DFT results

Within PET-MAD-S 1.6 (machine-learned potential), AgHg2InS4 (I-42m) is found to have an average volume per atom of 25 A^3/atom. V2IrRh5 (I4/mmm) was studied in HSE06, where its enthalpy of formation equals -0.5 eV/atom. Within HSE06, beta-Bi2Ti4O11 ((001)-plane biaxial strain: +1%) (remark: without LO-TO splitting) is found to have a highest phonon wavenumber at q = 0 (without LO–TO splitting) of 914 1/cm. hexagonal ZrO (ε_[1-100] = +0.8%, uniaxial) was studied in PBEsol, where its average volume per atom equals 13 A^3/atom. As measured, unstrained ZrO (Fm-3m) has a volume of 12.33 Å³/atom (diffraction). Within PBEsol+SOC, GdSc3In2N6 (P3m1) is found to have a total magnetic moment per atom of 0.6 μ_B/atom. Within EAM (force field), Ta2Co (I4/mcm) ((001)-plane biaxial strain: -2%) (remark: without LO-TO splitting) is found to have a highest phonon wavenumber at q = 0 (without LO–TO splitting) of 291 1/cm. Ti4Zn (I4/mmm) ((100)-plane biaxial strain: +1.2%) was studied in HSE06, where its calculated VBM–CBM gap equals 0.0 eV. BaMgPH (P63mc) (-2% biaxial strain in the (0001) plane) was studied in PBEsol (remark: without LO-TO splitting), where its highest phonon wavenumber at q = 0 (without LO–TO splitting) equals 1159 1/cm. Au2Sb (Fm-3m) was studied in BEEF-vdW, where its electronic DOS in a window of about ±0.2 eV centered on the Fermi energy equals 0.326 states/eV per atom and its Fermi velocity averaged over the Fermi surface equals 8.321 10⁵ m/s. Within HISS+SOC, TeCl3 (Cm) is found to have a calculated VBM–CBM gap of 3.8 eV. MoN (P6_3/mmc) ((10-10)-plane biaxial strain: -2.4%) was studied in LAK, where its electronic DOS in a window of about ±0.2 eV centered on the Fermi energy equals 0.349 states/eV per atom. Within r2SCAN+D3(BJ), LaBr2 (R3m) is found to have a calculated VBM–CBM gap of 0.0 eV. Within MACE-MPA-0 (machine-learned potential), ScMoSnN (P6_3mc) is found to have a bulk elastic modulus of 121 GPa. Within r2SCAN, A15 Nb3Sn is found to have an average volume per atom of 19 A^3/atom. When it is measured, the volume is 18.42 Å³/atom (diffraction). BeZn3Se4 (P-4m2) was studied in HSE06+BSE, where its refractive index n at 589 nm with electron-hole interaction equals 2.818. Zr3Pt2LiZn3 (P-62m) was studied in PBEsol, where its lowest q = 0 optical phonon frequency ν_opt (minus sign if imaginary) equals 100.8 1/cm. Y3InS (Pm-3m) was studied in PET-MAD-S 1.6 (machine-learned potential) (remark: without LO-TO splitting), where its highest phonon wavenumber at q = 0 (without LO–TO splitting) equals 420 1/cm. NbSi2C3 (I-4m2) was studied in SevenNet-l3i5 (machine-learned potential), where its C11 equals 314.9 GPa, its C12 equals 55.87 GPa, its C13 equals 117.1 GPa, its C33 equals 218.9 GPa and its C44 equals -5.86 GPa. MgGa2S4 (P-42m) was studied in r2SCAN (remark: doubtful), where its harmonic mean of the directional hole effective masses equals 1.090 m₀. MgHfPdIn (F-43m) was studied in PET-MAD-S 1.6 (machine-learned potential), where its enthalpy of formation equals -0.4 eV/atom. Within HSE06, InGa5NPAs4 (Pmm2) is found to have an enthalpy of formation of -0.4 eV/atom. Within PBEsol0, Li3PSe3S (Cm) is found to have a calculated Eg (direct) of 3.799 eV. Within PET-OMAD-S (machine-learned potential), MgCrO4 (Cmcm) (remark: without LO-TO splitting) is found to have a highest phonon wavenumber at q = 0 (without LO–TO splitting) of 993 1/cm. LaYInGe (Amm2) was studied in r2SCAN, where its density ρ equals 6.191 g cm⁻³, its average nearest-neighbor distance equals 2.968 Å and its avg. distance from In to its 2 NNs equals 2.803 Å.